crystal, symmetry, functional, atomic volume [Å³ per atom], measured
rutile SnO2, #136, RPBE+D3, 13, volume 11.92 Å³/atom (diffraction)